Task: estimate the r²SCAN result for LiCa2Pd3 intermetallic [R-3m].
Answer: formation energy -0.6 eV per atom

Task: estimate the HSE06 result for calcium yttrium telluride (CaY2Te3) [P-3m1].
Answer: theoretical band gap 0.0 eV

Q: What does r2SCAN+rVV10, against HSE06's band edges give for a Hf dopant on a Sr site in In2SrTe2Se2 [Cccm]?
A: The defect's acceptor level, above the valence-band top is 1.75 eV and the defect's deepest level, from the nearer band edge is 0.93 eV.

Q: What does r²SCAN give for MgCa2BaSi2O8 [P-3]?
A: The elongation of the equilibrium shape is 1, the flatness of the equilibrium shape is 1.034, the share of the equilibrium shape on its main form of face is 32 %, the mean surface energy of the equilibrium shape is 1.14 J/m², the formation energy of a 5 nm particle is -3.155 eV per atom and the sphericity of the equilibrium shape is 0.94.

Task: estimate the HSE06+D3 result for InZnAsTe [Cc].
Answer: magnetic moment 0.0 μB per atom

Task: estimate the r2SCAN+rVV10 result for a (111)-oriented Zr4BN3 surface [Cmcm].
Answer: surface energy 2.0 J/m²

Task: estimate the r²SCAN result for potassium lanthanum telluride (KLaTe4) [P4/nbm] (elements: metals).
Answer: energy of the cheapest swap of two unlike atoms 1.49 eV

Task: estimate the a learned potential, on slabs that it relaxed and DFT didn't result for Sr4Cu2O7 [P21/c].
Answer: mean surface energy of the equilibrium shape, from slabs that a learned potential relaxed and DFT didn't 0.99 J/m², share of the equilibrium shape on its main form of face, from slabs that a learned potential relaxed and DFT didn't 34 %, flatness of the equilibrium shape, from slabs that a learned potential relaxed and DFT didn't 1.28, elongation of the equilibrium shape, from slabs that a learned potential relaxed and DFT didn't 1.16 and sphericity of the equilibrium shape, from slabs that a learned potential relaxed and DFT didn't 0.88

Q: What does HSE06 with spin-orbit coupling where it matters, at 300 K give for MgCN2 [R-3m]?
A: The density-of-states mass of the electrons in HSE06 is 2.06 mₑ.

Task: estimate the r2SCAN+rVV10 result for the (001) facet of rubidium magnesium bromide (Rb3Mg2Br7) [I4/mmm].
Answer: surface energy 0.1 J/m²

Task: estimate the r2SCAN+rVV10 result for Ba2PtCu intermetallic [R3m].
Answer: bulk modulus 21 GPa

Task: estimate the r2SCAN with the RPA's correction result for a neutral Co-site vacancy in MnCo intermetallic [Pm-3m].
Answer: energy of a vacancy of Co with the RPA's correction 2.13 eV

Q: What does r²SCAN give for S in dilute solid solution in vanadium gallium carbide (V4GaC3) [P63/mmc]?
A: The heat of solution of S on C's site is 1.15 eV, the heat of solution of S on C's site at saturation is 2.69 eV and the change of volume by one atom of S on C's site is 10.5 Å³.

Task: estimate the r²SCAN result for CsBC2F8 [P21/m].
Answer: volume 15 Å³ per atom
In the lab, it shows a volume of 15.45 Å³/atom (diffraction).

Task: estimate the r2SCAN+rVV10 result for Na5SnBi4 intermetallic [P4/mmm].
Answer: volume 27 Å³ per atom

Q: What does r2SCAN+rVV10 give for the (100) facet of bismuth tantalum oxide (Bi5Ta3O15) [Pnc2] (atoms: as cut) (remark: from the mean of two faces 0.8 eV apart)?
A: The semilocal ionisation energy is 3.49 eV and the semilocal electron affinity is 1.64 eV.

Q: What does HSE06 give for perovskite HfBaS3?
A: The theoretical least direct gap is 2.04 eV and the theoretical band gap with spin-orbit coupling is 1.93 eV.

Task: estimate the r2SCAN+rVV10 result for potassium lanthanum selenide (KLa5Se8) [I-4].
Answer: volume 27 Å³ per atom

Task: estimate the r2SCAN+rVV10 result for gold gallium aluminum selenide (Au2GaAlSe4) [I-4].
Answer: density 6.97 g/cm³, energy above competing phases 112 meV/atom and cohesive energy 3.59 eV/atom

Task: estimate the r²SCAN result for yttrium niobium oxide (YNb2O6) [C2/m].
Answer: volume 14 Å³ per atom

Q: What does LDA against the same mixture relaxed again give for Sc3Zr5N8 [R-3m] (compare: mixture)?
A: The energy in LDA above the mixture of its competing phases is 3 meV per atom.

Task: estimate the HSE06 result for magnesium zinc telluride (MgZn2Te3) [Imm2].
Answer: theoretical least direct gap 2.49 eV

Q: What does r2SCAN+rVV10 give for MgP2N4 [I-4]?
A: The density is 3.15 g/cm³, the energy above competing phases is -74 meV/atom and the cohesive energy is 4.92 eV/atom.

Q: What does r2SCAN+rVV10 give for Lu2SI2 [P-3m1]?
A: The mean surface energy of the equilibrium shape is 0.30 J/m², the share of the equilibrium shape on its main form of face is 61 %, the flatness of the equilibrium shape is 4.293, the elongation of the equilibrium shape is 1, the sphericity of the equilibrium shape is 0.67 and the formation energy of a 5 nm particle is -1.600 eV per atom.

Q: What does r²SCAN give for Mn2Fe3 [C2/c]?
A: The density is 6.94 g/cm³, the energy above competing phases is 175 meV/atom, the cohesive energy is 3.92 eV/atom and the states at Fermi level is 0.56 per eV per atom.

Q: What does r²SCAN give for lithium tin nitride (Li2SnN2) [P-3m1]?
A: The bulk modulus is 127 GPa.

Task: estimate the r²SCAN result for Fe8Co2Ga intermetallic [C2/m].
Answer: bulk modulus 179 GPa

Task: estimate the HSE06 (on a learned potential's structures, which DFT didn't relax again where its forces were small, with any size correction from that potential's own relaxations, and in HSE06's lattice) result for SrCeO3 [Pnma].
Answer: migration barrier for interstitial H along the easiest path, by HSE06 0.533 eV

Q: What does r²SCAN give for Rb2IrF6 [P-3m1]?
A: The magnetic moment is 0.0 μB per atom.

Task: estimate the r2SCAN, for its lowest face result for GdPb3 intermetallic [Pm-3m].
Answer: surface energy 0.43 J/m² and work function 3.71 eV

Task: estimate the r2SCAN+rVV10 result for the (021) facet of sodium magnesium bromide (Na2MgBr4) [Pbam].
Answer: surface energy 0.3 J/m²

Q: What does r²SCAN give for Ti6O11(OH)2 [C2/m]?
A: The volume is 12 Å³ per atom.